Calculated properties

AgAuF4 in Pmmm, 1 + 1 superlattice / r2SCAN+D3(BJ) / cell volume per atom: 15 Å³/atom [experiment: AgAuF4 (I4/mcm): volume = 15.12 Å³/atom (diffraction)]
LiCuAl2Se4 in #82 / PET-OMat-S (machine-learned potential) / cell volume per atom: 23 Å³/atom
SrCaPd2Ga in #3, 2 + 2 superlattice / PET-OMat-S (machine-learned potential) / cell volume per atom: 24 Å³/atom
LaCl2I in P21/m / DFT (PBEsol) / cell volume per atom: 29 Å³/atom